Simulation summary

A neutral Cu interstitial defect in GeSiN2O in Cm (30 atoms/cell) was studied in DFT-PBEsol, where its calculated widest gap near the Fermi level equals 1.475 eV and its calculated gap between filled and empty levels equals 0.000 eV. Within r²SCAN0, Bi incorporated on the Sn sublattice in CdSnP2 chalcopyrite (site fraction 1/8) (remark: doubtful: the run may have ended in a false, metastable or unconverged electronic or spin state) is found to have a calculated widest gap near the Fermi level of 0.308 eV, a calculated gap between filled and empty levels of 0.000 eV, a net spin moment of the cell of 0.500 μB and a largest spin moment on one atom of 0.059 μB. When undoped CdSnP2 (chalcopyrite, I-42d) is measured, the band gap is 1.17 eV (direct, lowest interband transition A). Within r²SCAN+rVV10, a neutral Al-on-In antisite in InAlP2 in Pmc21 (32-atom cell) is found to have a calculated widest gap near the Fermi level of 1.801 eV and a calculated gap between filled and empty levels of 1.801 eV. In experiments on In0.5Al0.5P (zincblende random alloy, F-43m), the smallest direct gap is 2.6 eV (film, low-temperature optical absorption). ordered SnSe0.5S1.5 in P-3m1 was studied in optB88-vdW, where its calculated widest gap near the Fermi level equals 0.949 eV and its calculated gap between filled and empty levels equals 0.949 eV.